DFT results

C6Si5Zr in P3m1, No. 156
functional: PET-OMAD-S (machine-learned potential)
lowest optical phonon frequency at Γ (imaginary shown as negative): 31.36 cm^-1

2H-silicon carbide, uniaxially strained by +0.5% along [0001]
functional: DFT-PBE
lowest optical phonon frequency at Γ (imaginary shown as negative): 257.3 cm^-1
mean high-frequency relative permittivity: 7.095
measured: unstrained SiC (P63mc): electronic permittivity 6.51 (in the basal plane, long-wavelength limit of Cauchy fit to measured indices)

Cd5Hg3S4Se4 in R3m, No. 160
functional: PET-OMat-S (machine-learned potential)
lowest optical phonon frequency at Γ (imaginary shown as negative): 15.72 cm^-1

AgAlO6Sn2 in P4/mmm, No. 123
functional: MACE-MPA-0 (machine-learned potential)
lowest optical phonon frequency at Γ (imaginary shown as negative): -349.4 cm^-1

GaInN2 in P-4m2, No. 115, ε_biax = +1% in the (001) plane
functional: DFT-PBEsol
lowest optical phonon frequency at Γ (imaginary shown as negative): 147.7 cm^-1

GeSe6Sn2 in P-31m, No. 162, ε_biax = +1.2% in the (0001) plane
functional: r²SCAN+D3(BJ)
lowest optical phonon frequency at Γ (imaginary shown as negative): 57.75 cm^-1

wurtzite boron nitride, ε_biax = +3% in the (0001) plane
functional: DFT-PBEsol
lowest optical phonon frequency at Γ (imaginary shown as negative): 464.6 cm^-1
mean high-frequency relative permittivity: 4.628
measured: unstrained BN (cubic, F-43m): electronic permittivity 4.5 (300 K)

CoF4Ni in Cmmm, No. 65
functional: PET-OMat-S (machine-learned potential)
lowest optical phonon frequency at Γ (imaginary shown as negative): 73.22 cm^-1

InAl3Sb4 in Pmm2
functional: DFT-PBE
lowest optical phonon frequency at Γ (imaginary shown as negative): 44.62 cm^-1

chalcopyrite silver indium telluride
functional: DFT-r2SCAN
lowest optical phonon frequency at Γ (imaginary shown as negative): 29.43 cm^-1

Ag6InPb in P4/mmm, No. 123
functional: PET-OMAD-S (machine-learned potential)
lowest optical phonon frequency at Γ (imaginary shown as negative): 50.20 cm^-1

BaBr2F2Pb in R-3m, No. 166
functional: SevenNet-0 (machine-learned potential)
lowest optical phonon frequency at Γ (imaginary shown as negative): -97.15 cm^-1